According to PW91, hexagonal GaN (on the lattice of AlN) has a shear modulus (Hill average) of 92.61 GPa, a Young's modulus (Hill average) of 253.5 GPa, an elastic constant C11 of 458.6 GPa, an elastic constant C12 of 275.9 GPa, an elastic constant C13 of 236.9 GPa and an elastic constant C33 of 478.7 GPa. In the lab, unstrained GaN (P63mc) shows a Young's modulus of 320 GPa, a C12 of 145 GPa (298 K) and a C33 of 398 GPa (single crystal, 300 K). In the lab, unstrained GaN (wurtzite, P63mc) shows a shear modulus of 121 GPa (single crystal, indentation), a C11 of 373 GPa (single crystal, GaN substrate) and a C13 of 110 GPa (298 K). At the r2SCAN meta-GGA level, CuAu-I-type Ga2AsSb shows a shear modulus (Hill average) of 39.80 GPa, a Young's modulus (Hill average) of 98.48 GPa, an elastic constant C11 of 122.2 GPa, an elastic constant C12 of 21.37 GPa and an elastic constant C13 of 43.50 GPa. According to PET-OMat-S+D3(BJ) (machine-learned potential), Al1 N2 Y1 in No. 156 has a shear modulus (Hill average) of 28.97 GPa, a Young's modulus (Hill average) of 80.69 GPa, an elastic constant C11 of 174.5 GPa, an elastic constant C12 of 82.85 GPa, an elastic constant C13 of 102.9 GPa and an elastic constant C33 of 211.8 GPa. According to GFN1-xTB (tight binding), As1 Ga6 N5 in No. 157 has a shear modulus (Hill average) of 46.25 GPa, a Young's modulus (Hill average) of 117.4 GPa, an elastic constant C11 of 153.3 GPa, an elastic constant C12 of 55.72 GPa, an elastic constant C13 of 43.56 GPa and an elastic constant C33 of 168.9 GPa. According to PET-MAD-S 1.6 (machine-learned potential), Cl1 F1 Li2 in No. 123 has a shear modulus (Hill average) of 29.46 GPa, a Young's modulus (Hill average) of 72.01 GPa, an elastic constant C11 of 89.84 GPa, an elastic constant C12 of 12.38 GPa, an elastic constant C13 of 24.04 GPa and an elastic constant C33 of 88.87 GPa. According to MACE-MPA-0 (machine-learned potential), C1 Hf3 N3 V1 in No. 38 has a shear modulus (Hill average) of 142.4 GPa, a Young's modulus (Hill average) of 359.3 GPa, a Poisson's ratio (Hill average) of 0.262, a longitudinal speed of sound in a polycrystal of 6.096 km/s, a transverse speed of sound in a polycrystal of 3.463 km/s and an elastic Debye temperature of 512.4 K. According to MACE-MPA-0 (machine-learned potential), Al1 As2 Bi2 Ga2 In1 in No. 6 has a shear modulus (Hill average) of 18.53 GPa, a Young's modulus (Hill average) of 48.76 GPa, a Poisson's ratio (Hill average) of 0.316, a longitudinal speed of sound in a polycrystal of 3.415 km/s, a transverse speed of sound in a polycrystal of 1.772 km/s and an elastic Debye temperature of 190.3 K. According to PET-MAD-S 1.6 (machine-learned potential), Al3 B2 Ga1 N6 in No. 156 has a shear modulus (Hill average) of 117.5 GPa, a Young's modulus (Hill average) of 302.2 GPa, an elastic constant C11 of 368.2 GPa, an elastic constant C12 of 199.4 GPa, an elastic constant C13 of 94.69 GPa and an elastic constant C33 of 609.3 GPa. According to SevenNet-0 (machine-learned potential), Ge1 Ni4 Si3 in No. 11 has a shear modulus (Hill average) of 35.79 GPa, a Young's modulus (Hill average) of 99.73 GPa, a Poisson's ratio (Hill average) of 0.393, a longitudinal speed of sound in a polycrystal of 5.601 km/s, a transverse speed of sound in a polycrystal of 2.350 km/s and an elastic Debye temperature of 340.6 K. At the PET-OMAD-S (machine-learned potential) level, rock-salt MgSe in No. 225 shows a shear modulus (Hill average) of 42.32 GPa, a Young's modulus (Hill average) of 103.8 GPa, an elastic constant C11 of 124.7 GPa, an elastic constant C12 of 32.38 GPa, an elastic constant C44 of 39.93 GPa and a Poisson's ratio (Hill average) of 0.226. According to rev-vdW-DF2, O2 W1 in No. 160 has a shear modulus (Hill average) of 62.86 GPa, a Young's modulus (Hill average) of 158.2 GPa, an elastic constant C11 of 527.9 GPa, an elastic constant C12 of 174.7 GPa and an elastic constant C13 of 13.03 GPa. At the SevenNet-0 (machine-learned potential) level, B4 Fe1 Ni3 in No. 8 shows a shear modulus (Hill average) of 64.46 GPa, a Young's modulus (Hill average) of 178.5 GPa, a Poisson's ratio (Hill average) of 0.384, a longitudinal speed of sound in a polycrystal of 6.955 km/s, a transverse speed of sound in a polycrystal of 3.014 km/s and an elastic Debye temperature of 505.8 K. According to PET-OMAD-S (machine-learned potential), Sc5N4P in C2/m has a shear modulus (Hill average) of 110.2 GPa and a Young's modulus (Hill average) of 265.0 GPa. At the GFN1-xTB (tight binding) level, In2GaN3 in I-4m2 shows a shear modulus (Hill average) of 36.03 GPa, a Young's modulus (Hill average) of 94.56 GPa, an elastic constant C11 of 137.5 GPa, an elastic constant C12 of 46.74 GPa, an elastic constant C13 of 67.17 GPa and an elastic constant C33 of 118.0 GPa. According to rigid-ion Morse (force field), Al1 O3 Sc1 in No. 148 (R3 order with 64% unlike pairs) has a shear modulus (Hill average) of 109.7 GPa, a Young's modulus (Hill average) of 285.2 GPa, a highest zone-centre vibration of the computed cell of 857.3 cm⁻¹ and an energy relative to the R3c order of -9.622 meV/atom. In experiments on Al1 O3 Sc1 (perovskite, Pnma), the shear modulus is 140 GPa (isotropic aggregate). According to PBE+D3(BJ), HfTiSSe3 in P3m1 (on the lattice of HfZrSSe3) has a shear modulus (Hill average) of 20.30 GPa, a Young's modulus (Hill average) of 47.35 GPa, an elastic constant C11 of 93.92 GPa, an elastic constant C12 of 16.40 GPa, an elastic constant C13 of 3.97 GPa and an elastic constant C33 of 23.98 GPa. At the DFT (PBEsol) level, Al1 In1 N2 in No. 123 shows a shear modulus (Hill average) of 136.7 GPa, a Young's modulus (Hill average) of 337.6 GPa, an elastic constant C11 of 422.3 GPa, an elastic constant C12 of 65.02 GPa and an elastic constant C13 of 148.4 GPa. According to MACE-MPA-0 (machine-learned potential), Hf1 O6 Ru1 Sr2 in No. 12 has a shear modulus (Hill average) of 53.47 GPa, a Young's modulus (Hill average) of 144.0 GPa, a Poisson's ratio (Hill average) of 0.347, a longitudinal speed of sound in a polycrystal of 5.754 km/s, a transverse speed of sound in a polycrystal of 2.785 km/s and an elastic Debye temperature of 393.6 K. At the MACE-MPA-0 (machine-learned potential) level, Co1 Ru2 Sn1 in No. 225 shows a shear modulus (Hill average) of 74.39 GPa, a Young's modulus (Hill average) of 198.5 GPa, an elastic constant C11 of 251.9 GPa, an elastic constant C12 of 172.9 GPa, an elastic constant C44 of 113.5 GPa and a Poisson's ratio (Hill average) of 0.334. According to MACE-MPA-0 (machine-learned potential), Ag1 Co1 Sn8 in No. 21 has a shear modulus (Hill average) of 15.21 GPa, a Young's modulus (Hill average) of 41.54 GPa, a Poisson's ratio (Hill average) of 0.365, a longitudinal speed of sound in a polycrystal of 3.071 km/s, a transverse speed of sound in a polycrystal of 1.414 km/s and an elastic Debye temperature of 163.6 K. According to DFT (PBE), Ga1 Sb1 in No. 166 has a shear modulus (Hill average) of 26.33 GPa, a Young's modulus (Hill average) of 65.40 GPa, an elastic constant C11 of 78.08 GPa, an elastic constant C12 of 23.58 GPa, an elastic constant C13 of 21.78 GPa and an elastic constant C33 of 90.18 GPa. When Ga1 Sb1 (F-43m) is measured, the shear modulus is 34.2 GPa (isotropic average of measured elastic constants). When Ga1 Sb1 (sphalerite, F-43m) is measured, the Young's modulus is 76 GPa. According to DFT (PBE), Pb3Hf3N8 in Imm2 has a shear modulus (Hill average) of 66.22 GPa, a Young's modulus (Hill average) of 173.2 GPa, a Poisson's ratio (Hill average) of 0.307, a longitudinal speed of sound in a polycrystal of 4.831 km/s, a transverse speed of sound in a polycrystal of 2.547 km/s and an elastic Debye temperature of 345.7 K. At the PET-OMat-S (machine-learned potential) level, BiFeTe3 in Pm-3m shows a shear modulus (Hill average) of 7.69 GPa, a Young's modulus (Hill average) of 22.03 GPa, an elastic constant C11 of 78.13 GPa, an elastic constant C12 of 43.08 GPa, an elastic constant C44 of 4.10 GPa and a Poisson's ratio (Hill average) of 0.433. At the PET-OMat-S+D3(BJ) (machine-learned potential) level, Al6 O12 Te1 in No. 148 shows a shear modulus (Hill average) of 114.3 GPa, a Young's modulus (Hill average) of 292.1 GPa, an elastic constant C11 of 373.7 GPa, an elastic constant C12 of 133.1 GPa, an elastic constant C13 of 156.9 GPa and an elastic constant C33 of 329.3 GPa.